Ni2SSe in R-3m; vdW-DF; B0 108 GPa
trigonal Te in P3121; r2SCAN+D3(BJ)-ATM; B0 21 GPa; vs lab value: bulk modulus 23.02 GPa (hexagonal)
B1 Ga5 P6 in Cm; GFN1-xTB (tight binding); B0 77 GPa
YGaN2 in P3m1; DFT (PBEsol); B0 129 GPa
Ge1 Hf5 N8 in Pm; DFT (PBE); B0 121 GPa
ordered Sb2S1.5Te1.5 in C2/m; PET-OMat-S+D3(BJ) (machine-learned potential); B0 32 GPa
NiCuAl4 in P4/mmm; MACE-MPA-0 (machine-learned potential); B0 104 GPa
C1 N4 Zr5 in R-3m; PET-OMat-S (machine-learned potential); B0 232 GPa
Al3 As1 P2 in P3m1; DFT (PBE); B0 77 GPa
WMoS2Se2 in P-6m2; PET-MAD-S 1.6+D3(BJ) (machine-learned potential); B0 60 GPa
Ti4InAlN2 in P-6m2; PET-OMAD-S (machine-learned potential); B0 142 GPa
Cs2SnI6 in Fm-3m; PET-OMat-S (machine-learned potential); B0 6 GPa
vacancy-ordered double perovskite Cs2MoCl6; DFT-LDA; B0 21 GPa
Al1 As1 In1 P1 in Pmm2; DFT (PBEsol); B0 70 GPa
2H-WS2 in P6_3/mmc; DFT-LDA; B0 73 GPa; vs lab value: bulk modulus 61 GPa
wurtzite InN in P6_3mc; DFT (PBEsol); B0 135 GPa; vs lab value: bulk modulus 125.5 GPa (wurtzite, X-ray diffraction)
Ba1 Fe2 O6 Zr1 in P4/mmm; PET-OMat-S (machine-learned potential); B0 147 GPa
Ga2 La1 O6 Y1 in P4/mmm, in the LaYAl2O6 lattice; DFT (PBE); B0 261 GPa
monoclinic HfO2 in P21/c; r2SCAN meta-GGA; B0 206 GPa; vs lab value: bulk modulus 195 GPa (X-ray diffraction under pressure)
zinc blende Si0.5Ge0.5 in F-43m; r2SCAN meta-GGA; B0 85 GPa
Fe2 Ni2 Pd3 Pt1 in Amm2; PET-OMat-S (machine-learned potential); B0 151 GPa
Ni in Fm-3m, started as fcc; ADP (force field); B0 181 GPa; vs lab value: bulk modulus 187.6 GPa (0 K)
PdCoB2 in I-4m2; PET-OMat-S (machine-learned potential); B0 234 GPa
Hf2Zr3In in P-6m2; PET-OMat-S (machine-learned potential); B0 93 GPa